Calculated properties

lithium niobite in P6$_3$/mmc, +0.75% biaxial strain in the (0001) plane
functional: GW (G0W0 from PBE)
computed band gap: 2.38 eV

γ-CuTi in P4/nmm
functional: PBEsol
density of states within about 0.2 eV of the Fermi level: 0.598 states/eV per atom
mean Fermi velocity: 3.828 10⁵ m/s
shear modulus (Hill average): 68.31 GPa
Young's modulus (Hill average): 177.2 GPa
elastic constant C11: 197.2 GPa
elastic constant C12: 118.3 GPa
measured: CuTi (amorphous): Young's modulus = 96.7 GPa (293 K)

antifluorite K2O in Fm-3m
functional: r2SCAN
remark: without LO-TO splitting
highest zone-center phonon frequency: 219 cm⁻¹

rock-salt CaS in Fm-3m, +2.4% uniaxial strain along [001], other dimensions held
functional: PBE
remark: doubtful
mean electron effective mass: 0.43 electron masses

moissanite-6H (silicon carbide), +1.5% uniaxial strain along [0001]
functional: GFN1-xTB (tight binding)
volume: 11.4 Å³ per atom
measured: unstrained SiC (6-layer polytype, P63mc): volume = 10.36 Å³/atom (diffraction)

calcite-type aluminum orthoborate
functional: PBEsol
mean electron effective mass: 0.93 electron masses

B$_4$LaRu$_6$Y in P6/mmm
functional: r2SCAN+rVV10
remark: doubtful: it includes the strain energy of another functional's geometry
energy of mixing from YRu3B2 and LaRu3B2 in the P6/mmm structure: 11.31 meV/atom

ordered Ga$_{0.5}$Al$_{0.5}$N in P4/mmm, -3% uniaxial strain along [001], other dimensions held
functional: PBEsol
mean distance to the nearest neighbour: 2.009 Å
shortest distance from Al to its first shell of neighbours: 2.009 Å
longest distance from Al to its first shell of neighbours: 2.070 Å

ClRbSe$_3$ in R3m
functional: r2SCAN
volume: 34.0 Å³ per atom

niobium phosphide in I4$_1$md, at 12 GPa
functional: PET-OMAD-S (machine-learned potential)
elastic constant C44: 103.3 GPa
Poisson's ratio (Hill average): 0.296
longitudinal speed of sound in a polycrystal: 7.320 km/s
transverse speed of sound in a polycrystal: 3.937 km/s
elastic Debye temperature: 534.6 K
measured: NbP (tetragonal non-centrosymmetric, I41md) at ambient pressure: C44 = 109 GPa (single crystal, 77 K, ultrasound pulse-echo)

MoP in P-6m2, +1.5% biaxial strain in the (10-10) plane
functional: PET-OMat-S (machine-learned potential)
lowest optical phonon at the zone centre (negative if imaginary): 348.4 cm⁻¹

ordered Ge$_{0.5}$Si$_{0.5}$O$_2$ in Cmmm, on the lattice of SnSiO4
functional: PBE
hole mass (harmonic mean over directions): 1.487 m_e